First-principles data

We ran HSE06 on Cs$_2$PbYbCl$_6$ (Fm$\bar{3}$m) and found that its theoretical lowest direct bandgap is 2.51 eV, its theoretical E$_g$ (with SOC) is 1.20 eV and its theoretical minimum direct band gap with spin-orbit coupling is 1.20 eV.
We ran HSE06 on C$_4$H$_9$FNO$_3$P (P2$_1$2$_1$2$_1$) and found that its theoretical lowest direct bandgap is 7.43 eV and its theoretical E$_g$ (with SOC) is 7.43 eV.
When TlPaI$_6$ (C2/m) is calculated with HSE06, the theoretical lowest direct bandgap is 2.47 eV, the theoretical E$_g$ (with SOC) is 2.19 eV and the theoretical minimum direct band gap with spin-orbit coupling is 2.25 eV.
When RbAg$_2$F$_4$ (C2/c) is calculated with HSE06, the theoretical lowest direct bandgap is 1.77 eV.
We ran HSE06 on Ba3NCl3 (C2/m) and found that its theoretical lowest direct bandgap is 2.72 eV and its theoretical E$_g$ (with SOC) is 2.60 eV.
When NaCdP (Pnma) is calculated with HSE06, the theoretical lowest direct bandgap is 0.86 eV and the theoretical E$_g$ (with SOC) is 0.86 eV.
When Co$_3$Mn$_3$V$_2$O$_{16}$ (P1) is calculated with HSE06, the theoretical lowest direct bandgap is 2.49 eV.
When FrMoF$_6$ (Immm) is calculated with HSE06, the theoretical lowest direct bandgap is 2.26 eV.
We ran HSE06 on BaSrTi2O6 (P4/mmm) and found that its theoretical lowest direct bandgap is 3.50 eV and its theoretical E$_g$ (with SOC) is 3.26 eV. In experiments on Ba0.5Sr0.5TiO3 (alloy, Pm-3m), the optical gap is 3.2 eV (film, spin-coated at 8000 rpm on Si, annealed at 850 C, Tauc plot from reflectance). In experiments on BaSrTi2O6 (alloy, Pm-3m), the smallest direct gap is 3.96 eV (film, optical transmittance).
We ran HSE06 on LuSeAt (Pmmn) and found that its theoretical lowest direct bandgap is 2.70 eV, its theoretical E$_g$ (with SOC) is 2.06 eV and its theoretical minimum direct band gap with spin-orbit coupling is 2.06 eV.
We ran HSE06 on MgHfO$_3$ (magnesium hafnate) (R3c) and found that its theoretical lowest direct bandgap is 6.94 eV, its theoretical E$_g$ (with SOC) is 6.90 eV and its theoretical minimum direct band gap with spin-orbit coupling is 6.90 eV.
When AgBi$_4$F$_{13}$ (I$\bar{4}$) is calculated with GW (G₀W₀@r2SCAN), the theoretical lowest direct bandgap is 7.06 eV, the QP weight at the VBM is 0.79, the renormalisation factor Z at the conduction-band minimum is 0.84, the theoretical E$_g$ (with SOC) is 6.14 eV and the theoretical minimum direct band gap with spin-orbit coupling is 6.20 eV.
We ran HSE06 on Pr$_2$Nb$_2$O$_7$Cl$_2$ (C2/m) (remark: 4f levels left out) and found that its theoretical lowest direct bandgap is 4.04 eV.
We ran r2SCAN on CsBe$_2$AcF$_8$ (R$\bar{3}$) and found that its theoretical lowest direct bandgap is 7.31 eV and its theoretical E$_g$ (with SOC) is 7.25 eV.
We ran r2SCAN+rVV10 on AcTeCl (Pnma) and found that its theoretical lowest direct bandgap is 1.60 eV and its theoretical E$_g$ (with SOC) is 1.39 eV.
When AgUBr$_5$ (C2/c) is calculated with HSE06, the theoretical lowest direct bandgap is 3.01 eV.
When LiCaBO$_3$ (lithium calcium borate) (Pbca) is calculated with HSE06, the theoretical lowest direct bandgap is 7.04 eV and the theoretical E$_g$ (with SOC) is 7.04 eV.
We ran HSE06 on Zn2MnSiO4(OH)2 (P21/c) and found that its theoretical lowest direct bandgap is 2.89 eV.
We ran HSE06 on SrZnSbF (P4/nmm) and found that its theoretical lowest direct bandgap is 0.56 eV, its theoretical E$_g$ (with SOC) is 0.33 eV and its theoretical minimum direct band gap with spin-orbit coupling is 0.33 eV.
When Ca$_3$GeSi$_2$O$_9$ (P$\bar{1}$) is calculated with HSE06, the theoretical lowest direct bandgap is 6.41 eV and the theoretical E$_g$ (with SOC) is 6.26 eV.
We ran HSE06 on Mn3Fe2O8 (C2/m) and found that its theoretical lowest direct bandgap is 1.11 eV.
When Mg(ClO$_3$)$_2$·2H$_2$O (P2$_1$/c) is calculated with HSE06, the theoretical lowest direct bandgap is 7.40 eV and the theoretical E$_g$ (with SOC) is 7.26 eV.
We ran r2SCAN+rVV10 on Rb$_2$LiCmCl$_6$ (Fm$\bar{3}$m) and found that its theoretical lowest direct bandgap is 4.50 eV.
When RbNaAgP (P21/m) is calculated with HSE06, the theoretical lowest direct bandgap is 1.84 eV and the theoretical E$_g$ (with SOC) is 1.51 eV.